Simulation summary

## orthorhombic Sn4Ir (space group #68), +2% [001] uniaxial strain
PET-OMat-S (machine-learned potential) results
volume: 24 Å³ per atom
expt.: unstrained Sn4Ir (I41/acd): volume = 22.66 Å³/atom (diffraction)

## orthorhombic Nb6SrO16 (space group #38)
r2SCANh results
volume: 13 Å³ per atom

## Fe4Si3Ge3 (space group C222), -0.75% uniaxial strain along [001]
CHGNet 0.3.0+D3(BJ) (machine-learned potential) results
volume: 12 Å³ per atom

## rhombohedral Ca4Se3 (space group #166)
PET-OMAD-S (machine-learned potential) results
volume: 28 Å³ per atom

## MgSiN2 (space group Cm)
SevenNet-l3i5+D3(BJ) (machine-learned potential) results
volume: 11 Å³ per atom

## orthorhombic WMo3Mg4N8 (space group #44), biaxial ε_∥ = -2%, (001) plane
r2SCAN results
volume: 9 Å³ per atom

## rhombohedral Li6Si (space group #166)
r2SCAN+rVV10 results
volume: 17 Å³ per atom

## Ga2TeS (space group P63mc)
rev-vdW-DF2 results
volume: 26 Å³ per atom

## Cu2ZnO4 (space group I41/a)
PET-OMat-S (machine-learned potential) results
volume: 10 Å³ per atom

## tetragonal Sn3MgO4 (space group #107)
rev-vdW-DF2 results
volume: 18 Å³ per atom

## tetragonal Al5Mo4Ir (space group #123)
PET-OMat-S (machine-learned potential) results
volume: 15 Å³ per atom

## SrMoO4 (space group I41/amd)
r2SCAN-L results
volume: 17 Å³ per atom
expt.: SrMoO4 (I41/a): volume = 14.64 Å³/atom (298 K, diffraction)

## tetragonal V2ZrN (space group #129)
OFR2 results
volume: 13 Å³ per atom

## rhombohedral IrLaH6 (space group #166)
PET-OMat-S (machine-learned potential) results
volume: 9 Å³ per atom

## orthorhombic Cu3Pt6WMo2 (space group #65), biaxial ε_∥ = +2%, (001) plane
PET-OMat-S (machine-learned potential) results
volume: 15 Å³ per atom

## YbPt5 (space group Cm), +1% biaxial strain in the (001) plane
PBEsol results
volume: 17 Å³ per atom

## tetragonal GaNaTe2 (space group #115), biaxial ε_∥ = +0.5%, (001) plane
vdW-DF-C09 results
volume: 34 Å³ per atom

## Y4AuAsSe2 (space group P2/m), +0.8% uniaxial strain along [010]
r2SCAN results
volume: 25 Å³ per atom

## monoclinic Co6FeHf2 (space group #12), biaxial ε_∥ = +3%, (010) plane
PBEsol results
volume: 13 Å³ per atom

## MnCoNi14 (space group Amm2)
MACE-MPA-0 (machine-learned potential) results
volume: 11 Å³ per atom

## PdCu4 (space group P42/m)
MACE-MPA-0 (machine-learned potential) results
volume: 13 Å³ per atom
expt.: volume = 12.44 Å³/atom (diffraction)

## BaAlCuS3 (space group Cmcm)
WC results
volume: 20 Å³ per atom

## orthorhombic NbCs3O4 (space group #44), biaxial ε_∥ = -0.75%, (001) plane
vdW-DF results
volume: 27 Å³ per atom

## monoclinic Hf2Zn2GeO8 (space group #12)
PBEsol results
volume: 12 Å³ per atom

## Ba4ZrTaRu2O12 (space group R-3m), -1% biaxial strain in the (0001) plane
PBEsol results
volume: 14 Å³ per atom

## orthorhombic MoWNb2Se8 (space group #25), +0.75% [100] uniaxial strain
r2SCAN+D3(BJ) results
volume: 21 Å³ per atom

## orthorhombic Pt6Co5Mo (space group #71), at p = 4 GPa
PBEsol results
volume: 13 Å³ per atom

## monoclinic BeAs2 (space group #15), at p = 4 GPa
PBEsol results
volume: 18 Å³ per atom

## tetragonal Pt5Rh (space group #123)
r2SCAN results
volume: 15 Å³ per atom

## monoclinic Na2BaGeSSe3 (space group #8), biaxial ε_∥ = -1%, (001) plane
PBEsol results
volume: 25 Å³ per atom

## MgLaAgPb2 (space group I-4m2)
PBEsol results
volume: 26 Å³ per atom

## tetragonal Zn3AuPdNi (space group #139), biaxial ε_∥ = -0.75%, (110) plane
r2SCAN results
volume: 14 Å³ per atom